Calculated properties

[N12] SnSi6C2Ge5 in R3m: volume = 18.4 Å³/atom
[DFT-HSE06] CdPdAu6 in I4/mmm: volume = 17.4 Å³/atom
[vdW-DF-cx] Ru2Rh in P6_3/mmc: volume = 13.5 Å³/atom
[DFT-r2SCAN] BaCdO2 in Pnma: volume = 16.9 Å³/atom; vs measured: volume = 16.86 Å³/atom (diffraction)
[DFT-r2SCAN] Ti4Cd in Fmmm: volume = 17.8 Å³/atom
[DFT-r2SCAN] SrCaBi2O6 in R3, (10-10)-plane biaxial strain: -1.5%: volume = 15.0 Å³/atom
[r2SCAN+rVV10] ScNiSi in P-62m: volume = 14.4 Å³/atom; vs measured: ScNiSi (Pnma): volume = 14.81 Å³/atom (diffraction)
[SevenNet-l3i5 (machine-learned potential)] full-Heusler NbNi2Ga: volume = 13.5 Å³/atom
[HSE06+D3(BJ)] PN2F5 in Immm: volume = 15.5 Å³/atom
[DFT-r2SCAN] Cu2ZnSnSe3Te in Cm, (001)-plane biaxial strain: +2.4%: volume = 24.9 Å³/atom
[PET-OMat-S+D3(BJ) (machine-learned potential)] BaIn2P2 in R-3m: volume = 27.7 Å³/atom; vs measured: BaIn2P2 (P21/m): volume = 26.92 Å³/atom (90 K, diffraction)
[DFT-PBEsol] SrAg6F8 in R-3, +1.5% strain applied along the [1-100] axis: volume = 15.3 Å³/atom